Calculated properties

| Formula | Space group | Case | Theory | Remark | Result | measured |
|---|---|---|---|---|---|---|
| β-HfB2O5 | - | - | vdW-DF2 | - | atomic volume 9.0 Å^3/atom | - |
| lawrencite (FeCl2) | R-3m | - | r2SCAN+D3 | D3 may have made this false | spin moment per Fe atom 3.53 Bohr magnetons | ordered moment 4.4 μB (hexagonal, for Fe, neutron diffraction) |
| Mo10K3O30 | C2/m, No. 12 | - | PBE+D3 | - | longitudinal acoustic velocity (vL) 4.77 km s⁻¹; shear sound velocity 2.84 km s⁻¹; Debye temperature 349 K | K0.30MoO3 (alloy, C2/m): Debye temperature 320 K (calorimetric, low-temperature specific heat) |
| rock-salt TmTe | Fm-3m, No. 225 | 4f electrons in the valence | r2SCAN+U | without LO-TO splitting | highest Γ-point phonon frequency 107 1/cm | zone-centre TO phonon 115 cm⁻¹ (IR reflectivity) |
| zinc-blende GaAs | F-43m | - | optB88-vdW | - | isotropic modulus of rigidity 40.2 GPa; tensile modulus (isotropic) 98.9 GPa; isotropic Poisson's ratio 0.231; C11 98.6 GPa; C12 42.6 GPa; C13 42.6 GPa | shear modulus 46.6 GPa, Young's modulus 116 GPa, Poisson's ratio 0.29 (sphalerite), C11 118.8 GPa (single crystal, 300 K), C12 53.8 GPa (zincblende, 300 K, recommended value) |
| LaVI5O16 | P21/c | - | revPBE+D3 | - | total magnetic moment per atom 0.04 Bohr magnetons per atom | - |
| Hf2La2O7 pyrochlore | - | - | HSE06 | - | highest phonon frequency as q → 0 including the nonanalytic term 761 1/cm | - |
| famatinite-type Cu3SbSe4 | - | - | r2SCAN | - | E_form -0.23 eV atom⁻¹ | formation enthalpy -178.6 kJ/mol, or -0.2314 eV/atom (298 K, EMF) |
| scheelite-type HfGeO4 | - | - | HSEsol | - | compression modulus 253 GPa | bulk modulus 242 GPa |
| C14 Os2Y | - | - | RPBE | - | E_form -0.29 eV atom⁻¹ | formation enthalpy -74.4 kJ/mol (powder, direct synthesis calorimetry at 1473 K) |
| chalcopyrite AlCuTe2 | - | - | HSE06 | - | theoretical Eg 2.22 eV | band gap 2.18 eV (single crystal, 80 K, absorption edge from transmission and reflection) |
| FeCuSe2 | P-42m, No. 111 | - | LDA | in its own antiferromagnetic order | total magnetic moment per atom 0.00 Bohr magnetons per atom | - |
| NaCl-type NaBr | - | on the r2SCAN+rVV10 structure | PBE0 | - | theoretical smallest direct gap 6.19 eV | band gap 7.5 eV (rock-salt, approximate) |
| Li3N | P6/mmm, No. 191 | on the r2SCAN structure | an optimally tuned hybrid | - | theoretical Eg 2.33 eV | band gap 2.2 eV (300 K) |
| NiTa2S5 | Cmcm, No. 63 | - | HSE06+D3 | - | E_form -1.03 eV atom⁻¹ | - |
| Nb2Mn4O9 | P-3c1, No. 165 | - | HSEsol | - | cell parameter a 5.261 Å; lattice constant c 14.173 Å | a = 5.329, c = 14.315 Å (diffraction) |
| CdEuGeS4 | Ama2, No. 40 | - | BEEF-vdW | - | atomic volume 25.2 Å^3/atom | - |
| CsCl-type ZnTm | - | - | r2SCAN | - | cell parameter a 3.491 Å | a = 3.516 Å (CsCl type, 298 K) |
| NiYGe3 | Cmmm, No. 65 | - | r2SCAN | - | energy of cohesion 4.69 eV atom⁻¹ | - |
| Fe2BP3O12 | P63/m | - | PBE+D3 | D3 may have made this false | theoretical Eg 1.32 eV | - |
| CrP4 | C2/c, No. 15 | - | optB86b-vdW | - | E_form -0.33 eV atom⁻¹ | - |
| Pb3Sc5 | P63/mcm, No. 193 | - | LAK | - | cell parameter a 8.620 Å; lattice constant c 6.263 Å | a = 8.467, c = 6.158 Å (diffraction) |
| rock-salt CaSe | - | - | r2SCAN | - | E_form -2.33 eV atom⁻¹ | formation enthalpy -368.2 kJ/mol, or -1.908 eV/atom (single crystal, 298 K) |
| columbite Nb2MgO6 | - | - | r2SCAN | - | theoretical smallest direct gap 4.11 eV | optical gap 4.2 eV (single crystal, 15 K, optical absorption edge) |